Calculated properties

Crystal  Space group  Case  Functional  Remark  Result  experiment
Ag5CrF8  P21/c  -  r²SCAN  the magnetic order is undecided  net magnetization 0.21 μ_B/atom  -
hcp Ag  P63/mmc  (0001) surface  r²SCAN  -  electron work function 4.36 eV  Ag (Fm-3m): work function = 4.7 eV (clean surface)
stannite GaZn2CuS4  -  -  r²SCAN  -  bulk modulus B 82 GPa  -
thallium zinc chloride (TlZn2Cl5)  #227  (3 1 0)-oriented surface  r2SCAN+rVV10  -  γ_surf 0.25 J m-2  -
RbPrO2  R-3m  -  r²SCAN  4f moments left out  net magnetization 0.00 μ_B/atom  -
magnesium nickel oxide (Mg2Ni3O6)  #12  (1 0 -1)-oriented surface  r²SCAN  -  γ_surf 0.85 J m-2  -
manganese gold aluminum oxide (MnAuAlO4)  #13  -  r2SCAN+U  with spin-orbit coupling  signed distance to the hull of all other phases (positive above) 59 meV per atom  -
Ta2CSeS  #150  -  r2SCAN+rVV10  -  mean atomic volume 17.0 A^3/atom  -
In15PbTe8S16  #8  -  HSEsol  -  net magnetization 0.00 μ_B/atom  -
rubidium chromium selenide (Rb4CrSe4)  #137  -  r2SCAN+rVV10  -  shear modulus μ 7 GPa; Young's modulus (Y) 19 GPa  -
BaY2CuO5 (Y211)  #62  -  r²SCAN  -  mean atomic volume 13.7 A^3/atom  volume = 13.66 Å³/atom (293 K, diffraction)
Mo3CdCuNa3O12  #206  -  r²SCAN  -  mean atomic volume 13.6 A^3/atom  -